DFT results

| formula | symmetry | theory | calculated band gap [eV] | experiment |
|---|---|---|---|---|
| La2OF4 | Cc | r²SCAN | 5.29 | - |
| NbSiBr7 | P3 | HSE06 | 1.57 | - |
| Sr2NiTeO6 | P-1 | HSE06 | 3.71 | Sr2NiTeO6 (C2/m): optical gap 3.97 eV (at room temperature, by diffuse reflectance, on a powder) |
| Mn2SeS | P-6m2 | HSE06 | 2.24 | - |
| AgCd2InSe4 | P-42c | HSE06 | 1.11 | - |
| FePdF5 | C2/m | r2SCAN+U | 1.84 | - |
| FeCo2Ir | Fm-3m | r²SCAN | 0.00 | - |
| w-AlN | - | HSE06 | 5.62 | band gap 6.2 eV (wurtzite, 300 K, direct) |